## WZ InP
r²SCAN results
elastic stiffness coefficient c33: 136.8 GPa
elastic stiffness coefficient c44: 28.42 GPa
Poisson's ratio (Voigt–Reuss–Hill average): 0.284
Vickers hardness (empirical model): 5.172 GPa
longitudinal wave speed c_L in a polycrystal: 4.915 km s⁻¹
transverse acoustic velocity v_T in polycrystalline form: 2.698 km s⁻¹
measured: InP (F-43m): Poisson's ratio 0.292 (isotropic average of measured elastic constants), longitudinal speed of sound 5.16 km/s; InP (sphalerite, F-43m): Vickers hardness 4.35 GPa (50 g load); InP (zincblende, F-43m): transverse speed of sound 3.1 km/s (300 K)

## TaPt6Ni2 [C2/m]
SG4 results
DOS near E_F (about ±0.2 eV): 0.964 states/eV per atom